| formula | space group | case | experiment | theory | volume per atom [Å3/atom] |
|---|---|---|---|---|---|
| tetragonal TaAlN | No. 129 | - | - | DFT-HSE06 | 13.3 |
| rhombohedral Ge5SSe2Te2 | No. 160 | - | - | PET-OMAD-S (machine-learned potential) | 23.0 |
| rutile-type zirconium dioxide | - | at 2 GPa | ZrO2 (P21/c) at ambient pressure: volume 11.70 Å³/atom (diffraction) | PET-OMat-S (machine-learned potential) | 13.0 |
| cubic Sr2PtPd | No. 225 | - | - | DFT (LDA) | 23.0 |
| TiRhAs | F-43m | - | TiRhAs (Pnma): volume 14.88 Å³/atom (diffraction) | DFT-PBEsol | 16.5 |
| tetragonal SrZrPt2 | No. 123 | - | - | DFT-HSE06 | 21.8 |
| W7Ir | C2/m | - | - | DFT-PBEsol | 15.5 |
| monoclinic VW2CN2 | No. 5 | at 5 GPa | - | DFT-r2SCAN | 9.6 |
| orthorhombic CuS2Cl | No. 20 | - | - | rVV10 | 22.9 |
| rhombohedral YTiN2 | No. 166 | - | - | DFT-PBEsol | 11.5 |
| L11 PtCu | R-3m | - | - | N12 | 13.5 |
| Rb2PdClF2Br | Amm2 | - | - | DFT-r2SCAN | 25.4 |